First-principles data

GGA-PBEsol gives MoTi4CN4 (Imm2) a density of electronic states g(E) within roughly 0.2 eV on either side of the Fermi level of 0.457 states/eV per atom.
SCAN gives Pt2CeSi2 (P4/nmm) a density of electronic states g(E) within roughly 0.2 eV on either side of the Fermi level of 0.644 states/eV per atom.
PET-OMAD-S+D3(BJ) (machine-learned potential) gives In6As3SbP2 (P31m) (uniaxially strained by -3% along [0001], zero transverse strain) an energy relative to the unstrained structure of 8.822 meV/atom and an applied uniaxial stress (σ > 0 for tension) of -3.524 GPa.
GGA-PBEsol predicts that MoRe2O9 (Cmmm) (remark: doubtful) has a formation energy per atom of -1.77 eV atom⁻¹.
DFT-LDA gives ordered Ta0.25Nb0.75Co2 (P-4m2) a calculated Eg of 0.00 eV.
GGA-PBEsol predicts that cooperite (PtS) has a calculated Eg of 0.52 eV. Experimentally, PtS (P42/mmc) has an optical gap of 0.8 eV (tetragonal, B17, polycrystal).
GGA-PBE predicts that a two-dimensional (2D) nanosheet of MoSSe (remark: doubtful) has a valence band maximum below the vacuum level of 6.03 eV.
MACE-MPA-0 (machine-learned potential) gives Sn3CuO4 (P4mm) (remark: doubtful: it includes the strain energy of another functional's geometry) a formation energy per atom of -1.19 eV atom⁻¹.
MACE-MPA-0 (machine-learned potential) predicts that NiRuCoSi6 (P3m1) has a c44 of 41.59 GPa, a VRH Poisson's ratio of 0.406, a speed of sound (longitudinal, polycrystalline) of 6.412 km s⁻¹, an aggregate shear-wave velocity VS of 2.550 km s⁻¹ and a Debye temperature from elastic wave velocities of 358.4 K.
DFT-LDA predicts that a two-dimensional (2D) nanosheet of Ga2SeTe2 has an electron work function of 5.26 eV.
GFN1-xTB (tight binding) gives MoNbS2Se2 (Pm) a cell volume per atom of 17.1 Å³ per atom.
DFT-LDA gives ordered Ge0.5Si0.5O2 (Cmmm) ((001) biaxial strain, ε = +2%) a mean high-frequency relative permittivity of 3.953 and a zero-frequency electronic refractive index (directional average) of 1.988.
rVV10 gives Sn2Ge2SSe3 (Pm) (+1.5% shear strain between [001] and [100]) an effective mass of electrons of 0.33 m_e.
GGA-PBE predicts that Al (Im-3m) (under 2 GPa pressure) has a cell volume per atom of 16.5 Å³ per atom. In the lab, Al (Fm-3m) at ambient pressure shows a volume of 16.41 Å³/atom (diffraction).
DFT-LDA predicts that a two-dimensional (2D) nanosheet of SnSe2 has an E_vac − E_CBM of 5.39 eV.
GGA-PBEsol predicts that 4H-SiC (P63mc) (uniaxially strained by -2.4% along [0001], zero transverse strain) has a mean NN distance of 1.862 angstrom, a minimum first-shell distance around C of 1.860 angstrom and a longest C–X distance (X = first-shell neighbor) of 1.877 angstrom.
GGA-PBEsol predicts that TlF (Pm-3m) has a volumetric mass density of 10.12 g/cc, a mean NN distance of 2.877 angstrom, an a of 3.322 angstrom and an average nearest-neighbor distance at the 8-coordinate F site of 2.877 angstrom. When TlF (α) is measured, the density is 8.36 g/cm³.
r²SCAN gives Sn4Au2NiCo (C2/m) ((001) biaxial strain, ε = -4.5%) a longest Co–X distance (X = first-shell neighbor) of 2.661 angstrom and a relative change in the (001) interplanar spacing of 6.114 %.
GFN1-xTB (tight binding) predicts that Ga4N3Sb (P3m1) has a cell volume per atom of 16.0 Å³ per atom.
PET-OMat-S (machine-learned potential) gives TiGeSi (Fdd2) (+0.8% biaxial strain in the (001) plane) a cell volume per atom of 15.4 Å³ per atom.
TASK gives BiSbSeTe2 (R3m) a reciprocal of the direction-averaged inverse hole effective mass of 0.069 m_e.
PW91 predicts that cubic ZrO2 (Fm-3m) has a formation energy per atom of -3.45 eV atom⁻¹. Experimentally, ZrO2 (phase not stated) has a formation enthalpy of -1100 kJ/mol (298 K).
HSEsol gives GeSb2SeTe3 (R3m) a calculated Eg (direct) of 0.299 eV.
PBE+D3(BJ) predicts that W2NbReS8 (P3m1) has a density of electronic states g(E) within roughly 0.4 eV on either side of the Fermi level of 0.373 states/eV per atom, an electron spin polarization in an energy window around EF of 7.68 % and a maximum atom-resolved spin moment of 0.285 μB.
GGA-PBE gives Ga2Ca (P6/mmm) (P-3m1 starting geometry) a total density of states (TDOS) at EF of 0.460 states/eV per atom and an average band velocity magnitude at EF of 6.971 10⁵ m/s.
SevenNet-l3i5 (machine-learned potential) predicts that ScAuSSe (R3m) (remark: doubtful: it relaxed to a cell whose proportions differ from the given one's by over 8%) has an incompressibility of 28 GPa.
PBE+D3(BJ) gives ordered Sc2Se0.5Te2.5 (Cm) a d_avg (Sc site to first-shell neighbours) of 2.879 angstrom.
GGA-PBE predicts that NiCo2Si6 (C2/m) (C2/m-type ordering) (remark: doubtful: it includes the strain energy of another functional's geometry) has a total-energy difference E − E(ordered Immm) of 1.048 meV/atom.
GGA-PBE gives Al2Au3Pd3 (R-3m) (in the unit cell of Pd3Au3Sn2) a mean NN distance of 2.668 angstrom and an average nearest-neighbor distance at the 10-coordinate Al site of 2.852 angstrom.
SevenNet-0 (machine-learned potential) gives Cs2GeI6 (Fm-3m) (-1.2% [110] uniaxial strain) a lowest zone-centre optic mode frequency (negative when imaginary) of 16.33 cm⁻¹.
GGA-PBE predicts that InSc2BN4 (P3m1) has a lowest zone-centre optic mode frequency (negative when imaginary) of -306.6 cm⁻¹.
PET-MAD-S 1.6 (machine-learned potential) predicts that rock-salt InN (Fm-3m) (in the unit cell of ScN) has a polycrystalline shear modulus in the Voigt-Reuss-Hill approximation of 153.0 GPa, an E_Hill of 396.9 GPa, a c11 of 524.9 GPa, a c12 of 227.0 GPa, a c44 of 155.7 GPa and a VRH Poisson's ratio of 0.297.